First-principles data

Task: estimate the HSE result for GaPV2O8 (space group C2/m).
Answer: formation energy from the elements -2.10 eV/atom

Q: What does GGA-PBEsol give for ordered AlP0.6Sb0.4 (space group I-4m2)?
A: The V/N is 23.7 Å³ per atom.

Task: estimate the r²SCAN result for Cd4SSe2Te (space group P-4m2).
Answer: formation energy from the elements -0.71 eV/atom

Task: estimate the DFT-LDA result for cubic SrF2 (started as fluorite).
Answer: V/N 15.2 Å³ per atom
When SrF2 (Fm-3m) is measured, the volume is 16.26 Å³/atom (diffraction).

Q: What does HSE give for YAlO3 (space group Imma)?
A: The calculated bandgap energy is 6.06 eV.

Task: estimate the r²SCAN result for NbSiBi (space group P4/nmm).
Answer: softest optical mode frequency at q = 0 (negative if unstable) 82.08 1/cm

Task: estimate the HSE result for Sr2Ti2SnO8 (space group C2/m).
Answer: frequency of the highest optical mode at Γ in the computed cell 690.7 1/cm

Task: estimate the MACE-MPA-0 (machine-learned potential) result for GaN (space group P42/mnm).
Answer: V/N 12.1 Å³ per atom
As measured, GaN (P63mc) has a volume of 11.52 Å³/atom (diffraction).

Q: What does vdW-DF-cx give for ordered Mg0.75Zn0.25O (space group P4/nmm) (-2.25% biaxial strain in the (001) plane, other dimensions held)?
A: The E_strain is 12.24 meV per atom and the mean in-plane stress σ∥ (positive = tensile) is -9.687 GPa.

Q: What does GGA-PBEsol give for In4BAs5 (space group Imm2)?
A: The isotropic shear modulus μ (Hill approximation) is 29.41 GPa, the polycrystalline Young's modulus (Hill) is 76.19 GPa, the polycrystalline Poisson's ratio ν (Hill average) is 0.295, the calculated Vickers hardness (empirical relation) is 4.441 GPa, the speed of sound (longitudinal, polycrystalline) is 4.222 km/s and the aggregate shear-wave velocity VS is 2.276 km/s.

Q: What does GGA-PBEsol give for Sr2AuP (space group Fm-3m)?
A: The reciprocal of the direction-averaged inverse hole effective mass is 0.151 m_e, the isotropic shear modulus μ (Hill approximation) is 30.57 GPa, the polycrystalline Young's modulus (Hill) is 76.46 GPa, the single-crystal elastic constant C11 is 108.8 GPa and the single-crystal elastic constant C12 is 22.22 GPa.

Q: What does HISS+SOC give for MgSc2Hf (space group Cmmm)?
A: The V/N is 23.7 Å³ per atom.

Q: What does r²SCAN give for Li2CrOCl5 (space group Cm)?
A: The calculated bandgap energy is 1.48 eV.

Q: What does TASK give for InFeNAs (space group R3m)?
A: The density of states within about 0.2 eV of the Fermi energy is 0.474 states/eV per atom and the maximum spin magnetic moment on a single atom is 3.526 μ_B.

Task: estimate the PBEsol+D3(BJ) result for In3Ga3S3TeSe2 (space group P31m).
Answer: V/N 24.5 Å³ per atom

Task: estimate the GGA-PBEsol result for ZrRh2Ga (space group I4/mmm).
Answer: density of states within about 0.2 eV of the Fermi energy 0.280 states/eV per atom, Fermi-surface average of vF 6.725 10⁵ m/s, isotropic shear modulus μ (Hill approximation) 70.55 GPa, polycrystalline Young's modulus (Hill) 189.5 GPa, single-crystal elastic constant C11 253.9 GPa and single-crystal elastic constant C12 173.1 GPa